{"formula": "LiRuAs", "sg": "P4/nmm, No. 129", "xc": "DFT (r2SCAN)", "calculated band gap [eV]": 0.00}
{"formula": "C14 Laves phase SmRu2", "xc": "DFT (PBE)", "remark": "4f levels left out", "calculated band gap [eV]": 0.00}
{"formula": "Na2FeAuAs2", "sg": "P-4m2, No. 115", "xc": "hybrid DFT (HSE06)", "calculated band gap [eV]": 0.44}
{"formula": "CsZnAs", "sg": "P63/mmc", "xc": "DFT (PBE)", "calculated band gap [eV]": 0.22}
{"formula": "alpha-CdP2", "experiment": "CdP2 (phase not stated): band gap = 2.02 eV", "xc": "hybrid DFT (HSE06)", "calculated band gap [eV]": 2.11}
{"formula": "NiAlBO4", "sg": "Imma, No. 74", "xc": "r2SCAN+U", "calculated band gap [eV]": 3.43}
{"formula": "Bi2CoO2F4", "sg": "Cmce", "xc": "r2SCAN+rVV10", "calculated band gap [eV]": 1.20}
{"formula": "BaPbO2", "sg": "Pmn21, No. 31", "xc": "rev-vdW-DF2", "calculated band gap [eV]": 1.99}
{"formula": "Mg2AlTaO6", "sg": "R3", "xc": "hybrid DFT (HSE06)", "calculated band gap [eV]": 6.15}
{"formula": "La2IBr2", "sg": "C2/m", "xc": "HSEsol", "calculated band gap [eV]": 0.54}
{"formula": "KCoMnF7", "sg": "Imma", "xc": "r2SCAN+U", "calculated band gap [eV]": 1.11}
{"formula": "NaAlH2", "sg": "Cmcm, No. 63", "xc": "DFT (r2SCAN)", "calculated band gap [eV]": 0.90}
{"formula": "AgInP2Se6", "sg": "P-31c, No. 163", "xc": "r2SCAN+rVV10", "calculated band gap [eV]": 0.92}
{"formula": "LiSrF3", "sg": "R-3c, No. 167", "xc": "r2SCAN0", "calculated band gap [eV]": 11.30}
{"formula": "Ag4Sn3Se5", "sg": "R3m, No. 160", "xc": "DFT (PBE)", "calculated band gap [eV]": 0.21}
{"formula": "rutile SnO2", "sg": "P42/mnm, No. 136", "experiment": "band gap = 3.8 eV (rutile, powder, UV-vis-NIR diffuse reflectance)", "xc": "DD-r2SCANH with spin-orbit coupling", "calculated band gap [eV]": 4.07}
{"formula": "RbCdAs", "sg": "P4/nmm, No. 129", "xc": "hybrid DFT (HSE06)", "calculated band gap [eV]": 0.75}
{"formula": "Rb2BiTaO6", "sg": "Fm-3m, No. 225", "xc": "DD-r2SCANH with spin-orbit coupling", "calculated band gap [eV]": 2.42}
{"formula": "ordered Ba0.6Sr0.4F2", "sg": "R-3m, No. 166", "xc": "hybrid DFT (HSE06)", "calculated band gap [eV]": 8.73}
{"formula": "RbIn4I5", "sg": "P4/mmm, No. 123", "xc": "hybrid DFT (HSE06)", "calculated band gap [eV]": 1.66}
{"formula": "InSbS3", "sg": "Pnma, No. 62", "xc": "hybrid DFT (HSE06)", "calculated band gap [eV]": 2.13}
{"formula": "LaAs2", "sg": "P21/c, No. 14", "xc": "hybrid DFT (HSE06)", "calculated band gap [eV]": 0.42}
{"formula": "AlAsO4", "sg": "I-4, No. 82", "xc": "DFT (r2SCAN)", "calculated band gap [eV]": 5.30}
{"formula": "LaCuOS", "sg": "P4/nmm, No. 129", "experiment": "band gap = 3.1 eV (ZrCuSiAs type)", "xc": "r2SCANh", "calculated band gap [eV]": 2.72}